Calculated properties

Crystal & Space group & System & Functional & Remark & Result & experiment \\
\hline
BaMn$_{2}$NP & Cmcm & at 5 GPa & GGA-PBEsol & not the ground state & lattice parameter a 4.035 Å; b-axis lattice constant 10.50 Å; unit-cell parameter c 6.600 Å; volumetric mass density 6.939 g/cm3; average nearest-neighbor distance 2.079 Å; d$_{min}$(N–first shell) 1.793 Å & - \\
Ba$_{2}$ZrS$_{2}$Te$_{2}$ & I4/mmm & +3% uniaxial strain along [001] & HSE06 & - & lattice parameter a 5.011 Å; unit-cell parameter c 18.00 Å; volumetric mass density 5.035 g/cm3; average nearest-neighbor distance 2.902 Å; d$_{min}$(Te–first shell) 2.962 Å; longest Te bond length in the first coordination shell 2.962 Å & - \\
Fe3PtNi4 & Pmmm & +0.5% uniaxial strain along [100] & GGA-PBEsol & - & lattice parameter a 2.567 Å; b-axis lattice constant 5.037 Å; unit-cell parameter c 7.085 Å; volumetric mass density 10.83 g/cm3; average nearest-neighbor distance 2.486 Å; d$_{min}$(Ni–first shell) 2.472 Å & - \\
Pd5InSb & P4/mmm & - & r²SCAN & - & lattice parameter a 4.077 Å; unit-cell parameter c 7.302 Å; volumetric mass density 10.52 g/cm3; average nearest-neighbor distance 2.698 Å & - \\
baddeleyite (zirconia) & - & -3% uniaxial strain along [001] & r²SCAN & - & lattice parameter a 5.147 Å; b-axis lattice constant 5.282 Å; unit-cell parameter c 5.172 Å; volumetric mass density 5.887 g/cm3; average nearest-neighbor distance 2.086 Å; d$_{min}$(O–first shell) 2.056 Å & ZrO2 (P21/c): a = 5.148, b = 5.203, c = 5.316 Å (on the paper's own axes); unstrained ZrO2 (baddeleyite, P21/c): density = 5.73 g/cm³ (single crystal, approximate, natural mineral) \\
CSi$_{5}$ & C222 & +4.5% biaxial strain in the (010) plane & r²SCAN & - & lattice parameter a 5.288 Å; b-axis lattice constant 14.62 Å; unit-cell parameter c 5.347 Å; volumetric mass density 2.449 g/cm3; average nearest-neighbor distance 2.143 Å; d$_{min}$(Si–first shell) 2.037 Å & - \\
Ag$_{4}$Cd$_{2}$SiGeS$_{8}$ & Pm & +2% biaxial strain in the (001) plane & HSE06 & - & lattice parameter a 6.766 Å; b-axis lattice constant 7.920 Å; unit-cell parameter c 6.946 Å; volumetric mass density 4.521 g/cm3; average nearest-neighbor distance 2.322 Å; d$_{min}$(Si–first shell) 2.129 Å & - \\
Bi$_{3}$InSe$_{6}$ & R3m & - & r²SCAN+D3(BJ) & - & lattice parameter a 4.095 Å; unit-cell parameter c 58.01 Å; volumetric mass density 7.187 g/cm3; average nearest-neighbor distance 2.842 Å & - \\
ordered Ge$_{0.5}$Si$_{3.5}$C & R3m & - & r²SCAN & - & lattice parameter a 3.573 Å; unit-cell parameter c 44.48 Å; volumetric mass density 2.970 g/cm3; average nearest-neighbor distance 2.121 Å; d$_{min}$(Ge–first shell) 1.996 Å; longest Ge bond length in the first coordination shell 2.152 Å & - \\
SnPt$_{4}$Se$_{10}$ & C2/m & at 3 GPa & r²SCAN+D3(BJ) & - & lattice parameter a 21.43 Å; b-axis lattice constant 3.742 Å; unit-cell parameter c 8.236 Å; volumetric mass density 9.083 g/cm3; average nearest-neighbor distance 2.518 Å; average distance from the Se site to its 3 nearest neighbors 2.541 Å & - \\
C$_{6}$H$_{18}$BGaO & P2$_{1}$/c & at 0.5 GPa & HSE06+D3 & - & lattice parameter a 10.96 Å; b-axis lattice constant 7.494 Å; unit-cell parameter c 12.04 Å; volumetric mass density 1.401 g/cm3; average nearest-neighbor distance 1.154 Å; d$_{min}$(O–first shell) 1.448 Å & C6H18BGaO (P21/c): a = 11.531, b = 7.647, c = 12.552 Å (single crystal, 190 K, single-crystal X-ray diffraction, on the paper's own axes) \\
Ti$_{3}$SbO$_{2}$ & P$\bar{3}$m1 & at 3 GPa & r²SCAN & - & lattice parameter a 3.065 Å; unit-cell parameter c 9.318 Å; volumetric mass density 6.515 g/cm3; average nearest-neighbor distance 2.252 Å; d$_{min}$(O–first shell) 2.106 Å; longest O bond length in the first coordination shell 2.147 Å & - \\